Calculated properties

compound; symmetry; system; functional; remark; result; experiment
hexagonal C40 titanium disilicide; -; +2% equibiaxial strain in (10-10); r2SCAN; -; calculated band gap 0.00 eV; unstrained TiSi2 (Fddd): band gap 0 eV (a metal, no gap)
Ge3Sb2Se2Te4; R3m, no. 160; -; TPSS; -; density of states within about 0.4 eV of the Fermi level 0.218 states/eV per atom; -
PtSnTiS6; P3m1, no. 156; -1.6% equibiaxial strain in (0001); r2SCAN+rVV10; -; "energy relative to the unstrained cell 6.639 meV/atom; mean in-plane stress, positive in tension -3.194 GPa"; -
D03 Fe3Ga; Fm-3m; -; SevenNet-l3i5 (machine-learned potential); -; "shear modulus (Hill average) 36.04 GPa; Young's modulus (Hill average) 99.66 GPa; elastic constant C11 151.8 GPa; elastic constant C12 136.4 GPa; elastic constant C44 86.73 GPa; Poisson's ratio (Hill average) 0.383"; -
InZr4Hf; P4/mmm, no. 123; -; rMS-RPBEl; -; calculated band gap 0.00 eV; -
BiGaMg2O6; R3, no. 146; -; vdW-DF2; -; "shear modulus (Hill average) 68.96 GPa; Young's modulus (Hill average) 175.5 GPa; elastic constant C11 239.0 GPa; elastic constant C12 92.22 GPa; elastic constant C13 70.72 GPa"; -
Ba2Cu2CoO2Se2; I4/mmm; -; r2SCAN; -; net moment 0.30 μB/atom; -
Hg4Se3Te; R3m; +1% biaxial strain in the (0001) plane; Stillinger-Weber (force field); -; volume 29.8 Å³/atom; -
ZnNi2Sc3; P4/mmm, no. 123; -; PET-OMat-S (machine-learned potential); without LO-TO splitting; top optical phonon 255 cm-1; -
MgK2Cl2I2; I4/mmm, no. 139; pressurized to 0.5 GPa; PBEsol; -; calculated smallest direct gap 3.691 eV; -
Au2HPSe4; P1, no. 1; -; MS-PBEl; -; calculated band gap 1.65 eV; -
NaNbS2; P-6m2; -; r2SCAN; -; energy of formation -1.44 eV/atom; -
CdLi2SiS2Se2; Pm, no. 6; -; r2SCAN; -; "onset of strong absorption (10 per μm) 3.549 eV; reflectance at 589 nm 17.22 %; refractive index at 589 nm 2.418; extinction coefficient at 589 nm 0.000; refractive index at 193 nm 2.323; extinction coefficient at 193 nm 1.231"; -
Ga2Sr3As4; C2/m, no. 12; +0.5% uniaxial strain parallel to [010]; r2SCAN; -; "density of states within about 0.2 eV of the Fermi level 0.053 states/eV per atom; energy relative to the unstrained cell 0.086 meV/atom; uniaxial stress, positive in tension 0.350 GPa"; -
CaTeF6; C2/m; -; PBEsol; doubtful; mean electron mass 1.20 m_e; -
Zn2Cd3S3Te2; R3m; -; PBEsol; -; bulk modulus 55 GPa; -
MnCs2F5; P4/mmm, no. 123; +0.5% equibiaxial strain in (001); PBEsol; not the ground state; "largest spin moment on one atom 3.643 μB; magnetocrystalline anisotropy (positive for an easy axis) 0.130 meV/atom; magnetocrystalline anisotropy per volume (positive for an easy axis) 0.981 MJ/m³; orbital moment of the most magnetic element -0.033 μB; energy relative to the unstrained cell -0.114 meV/atom; mean in-plane stress, positive in tension 0.179 GPa"; -
SnPt6Ta; P4/mmm, no. 123; -; optB88-vdW; -; volume 16.5 Å³/atom; -
VNi; Pm-3m; -; PBEsol; without LO-TO splitting; top optical phonon 168 cm-1; -
ZnCu2CdSc4; R-3m, no. 166; -; r2SCAN; -; density of states within about 0.2 eV of the Fermi level 0.713 states/eV per atom; -
CrSc3N; Pm-3m, no. 221; -; HSE06; not the ground state; "density of states within about 0.2 eV of the Fermi level 0.263 states/eV per atom; spin polarisation near the Fermi level -30.07 %; shear modulus (Hill average) 73.48 GPa; Young's modulus (Hill average) 179.0 GPa; elastic constant C11 189.4 GPa; elastic constant C12 63.94 GPa"; -
Hf3Rh5; Pbam; -; BLYP; -; energy of formation -0.95 eV/atom; -
Nb3Zr2Te4; Cm, no. 8; -; HSE06; -; calculated band gap 0.00 eV; -
CrVP; P-62m, no. 189; with the lattice vectors of TiCrP; r2SCAN; -; density of states within about 0.2 eV of the Fermi level 0.911 states/eV per atom; -
Pb2AuO2I; R-3m; -; MACE-MPA-0 (machine-learned potential); -; energy of formation -0.82 eV/atom; -
Mg3Y4Ga; P4/mmm; +1.5% biaxial strain in the (001) plane; PET-OMat-S (machine-learned potential); -; "energy relative to the unstrained cell 1.795 meV/atom; mean in-plane stress, positive in tension 0.740 GPa"; -
cubic Laves phase Ni2Pu; -; -; PBEsol; -; net moment 1.67 μB/atom; -
MoV2O8; Cmm2, no. 35; +1% equibiaxial strain in (010); evGW0@PBEsol; -; calculated smallest direct gap 2.922 eV; -
Au2VNb2; I4/mmm, no. 139; -; LDA; -; calculated band gap 0.00 eV; -
MgCuF6; C2/m; -; SevenNet-0 (machine-learned potential); doubtful: it relaxed to a cell whose proportions differ from the given one's by over 8%; lowest optical phonon at the zone centre (negative if imaginary) 15.96 cm⁻¹; -
InCo6O8; Fm-3m, no. 225; -; r2SCAN; -; net moment 0.47 μB/atom; -
AuRu3Y2; R-3m, no. 166; -; PET-OMat-S (machine-learned potential); -; volume 18.5 Å³/atom; -